Task: estimate the HSE12s result for a (001)-oriented surface of Ta10Nb (C2/m, monoclinic) (14.2 Å slab).
Answer: calculated band gap 0.00 eV

Q: What does HISS give for a (11-20)-oriented surface of Sr2CN2F2 (P-3m1, trigonal) (10.0 Å slab)?
A: The calculated band gap is 4.20 eV.

Q: What does r2SCAN give for a (010)-oriented surface of ScAlGe (Cmcm, orthorhombic) (9.8 Å slab)?
A: The calculated band gap is 0.00 eV.

Q: What does HSE06 give for a (100)-oriented surface of YTi2Ga2 (I4/mmm, tetragonal) (6.0 Å slab)?
A: The calculated band gap is 0.00 eV.

Task: estimate the HSE06 result for Na3BaCa2Sb2Bi (Amm2).
Answer: calculated band gap 1.26 eV

Q: What does r2SCAN give for a (10-10)-oriented film of Sc3RhCu2 (slab thickness ca. 8 Å, Miller indices {211} referred to the underlying cubic lattice)?
A: The calculated band gap is 0.00 eV.

Q: What does PBEsol give for a (100)-oriented surface of CaMnRhP2 (I-4m2, tetragonal) (7.9 Å slab) (remark: doubtful)?
A: The calculated band gap is 0.00 eV.

Q: What does r2SCAN give for a (10-10)-oriented surface of Sr6RhGa2 (P-62m, hexagonal) (22.9 Å slab)?
A: The calculated band gap is 0.00 eV.

Q: What does r2SCAN+SOC give for a (101)-oriented surface of VMo2B2 (P4/mbm, tetragonal) (6.9 Å slab)?
A: The calculated band gap is 0.00 eV.

Q: What does LDA give for the (110) surface of Ba3ZnN2O (P4/mmm) (14.4 Å film)?
A: The calculated band gap is 0.23 eV.

Task: estimate the HSE06 result for a (10-10)-oriented surface of NiZn2Al6 (P-62m, hexagonal) (11.9 Å slab).
Answer: calculated band gap 0.00 eV

Q: What does r2SCAN+rVV10 give for a (010)-oriented surface of HfZr2Rh2NiAl3 (Amm2, orthorhombic) (6.1 Å slab)?
A: The calculated band gap is 0.00 eV.

Q: What does HSE06 give for Ba6Pd2Zn (P-31m, trigonal)?
A: The calculated band gap is 0.00 eV.

Task: estimate the HSE06 result for vanadium(III) oxide chloride (VOCl) (Pmmn, orthorhombic).
Answer: calculated band gap 2.41 eV
Measurements on VOCl (Pmmn) find a band gap of 2.1 eV.

Q: What does PBEsol give for Mn2Ta2O7 (C2/m, monoclinic) (remark: not the ground state)?
A: The calculated band gap is 1.46 eV.

Q: What does HSE06 give for a sheet of CaGe2P2 (R-3m) (1 layer)?
A: The calculated band gap is 1.47 eV.

Q: What does HSE06 give for a (100)-oriented surface of MgIn2Ga2 (P4/mbm, tetragonal) (3.6 Å slab)?
A: The calculated band gap is 0.00 eV.

Q: What does HSEsol give for a (001)-oriented surface of CaNiIn2 (Cmcm, orthorhombic) (7.5 Å slab)?
A: The calculated band gap is 0.00 eV.

Q: What does HSE06 give for a (010)-oriented surface of Ag2Cr2SiS6 (C2/m, monoclinic) (15.4 Å slab) (remark: not the ground state)?
A: The calculated band gap is 1.66 eV.

Task: estimate the PBEsol result for a (001)-oriented surface of AgPbAsS3 (P2_1/c, monoclinic) (3.6 Å slab).
Answer: calculated band gap 1.39 eV

Q: What does HSE06 give for a (0001) film of Ba2NiF6 (about 9 Å thick (on the ordered crystal's own axes), with Pb for the outermost Ba)?
A: The calculated band gap is 5.75 eV.

Task: estimate the HSE12 result for a (100)-oriented surface of NaO2Cl (C2/c, monoclinic) (8.7 Å slab).
Answer: calculated band gap 5.21 eV

Q: What does HSE06 give for a 2D sheet of HMnCl3 (P-1, triclinic) (number of layers: 2) (remark: not the ground state)?
A: The calculated band gap is 4.66 eV.

Q: What does HSE06 give for a (100)-oriented surface of Cs2SnCl2I2 (I4/mmm, tetragonal) (5.5 Å slab)?
A: The calculated band gap is 3.49 eV.
In experiments on bulk Cs2SnCl2I2 (I4/mmm), the optical gap is 2.62 eV.

Task: estimate the LDA (VWN) result for a 2D sheet of CoSbS3 (C2/m, monoclinic) (layer number N = 1).
Answer: calculated band gap 0.29 eV

Q: What does HSE06 give for a (010)-oriented surface of FeCo5Al6 (Cmmm, orthorhombic) (12.0 Å slab)?
A: The calculated band gap is 0.00 eV.

Q: What does HISS give for a (100)-oriented surface of Co2Pt4Ni3 (C2/m, monoclinic) (12.2 Å slab)?
A: The calculated band gap is 0.00 eV.

Task: estimate the v2-sregTM result for Heusler YAu2In (Fm-3m, cubic).
Answer: calculated band gap 0.00 eV

Task: estimate the HSE06 result for a (001)-oriented surface of Rb2VSe5 (C2, monoclinic) (14.8 Å slab) (remark: not the ground state).
Answer: calculated band gap 0.37 eV

Q: What does HSE06 give for GeScGaTe4 (I-4, tetragonal)?
A: The calculated band gap is 0.77 eV.

Q: What does r2SCAN give for H8N2ClF (F-43m, cubic)?
A: The calculated band gap is 6.15 eV.

Q: What does PBEsol give for a (110)-oriented surface of Y2NiZn (P4/mmm, tetragonal) (7.2 Å slab)?
A: The calculated band gap is 0.00 eV.